| Compound | Space group | Functional | Result | lab value |
|---|---|---|---|---|
| beta-brass (CuZn) | Pm-3m | DFT (PBEsol) | E_form -0.10 eV atom⁻¹ | formation enthalpy -23.9 kJ/mol, or -0.124 eV/atom |
| AgCl | P63mc | HSEsol | calculated minimum direct energy gap 2.505 eV | AgCl (Fm-3m): smallest direct gap 5.1 eV (roughly, at an unstated temperature, from the absorption edge) |